[HSE06@PBE] SnGeSiS6 (space group P2, No. 3): computed electronic band gap = 2.11 eV
[WC] KLaTi2O6 (space group P4/mmm, No. 123) (remark: doubtful: the cells may differ in a second way, such as a distortion that only some of them made, so their differences needn't come from the stated change): computed electronic band gap = 1.75 eV
[revTPSS] NbAl2 (space group Fm-3m): computed electronic band gap = 0.00 eV
[PBE+D3(BJ)] ZrPt2Se6 (space group P-3m1), +2% uniaxial strain along [1-100]: computed electronic band gap = 0.00 eV
[vdW-DF] TiVO4 (space group I-4m2, No. 119): computed electronic band gap = 0.00 eV
[DFT (PBEsol)] pyrochlore La2Ti2O7, biaxially strained by +3% in the (110) plane, cell otherwise fixed: computed electronic band gap = 2.69 eV [lab value: unstrained La2Ti2O7 (monoclinic perovskite, P21): band gap 3.8 eV]
[DFT (PBE)] W5Ir (space group Cmmm), at 7.5 GPa: computed electronic band gap = 0.00 eV
[DFT-LDA] ZrTiO4 (space group Cm), +2% biaxial strain in the (001) plane: computed electronic band gap = 2.21 eV [lab value: unstrained ZrTiO4 (alloy, Pbcn): band gap 3.65 eV (diffuse reflectance at room temperature)]
[HSE06@PBE] PbZnS2 (space group P3m1, No. 156): computed electronic band gap = 1.35 eV
[TPSS] Li2TaNbO6 (space group R-3), +0.8% biaxial strain in the (0001) plane: computed electronic band gap = 2.95 eV
[DFT (PBEsol)] Ag2MnGeS4 (space group I-42m, No. 121) (remark: not the ground state): computed electronic band gap = 0.31 eV
[r2SCAN+D3(BJ)] TiV2NbO8 (space group Cmmm, No. 65), +2.4% equibiaxial strain in (100): computed electronic band gap = 0.00 eV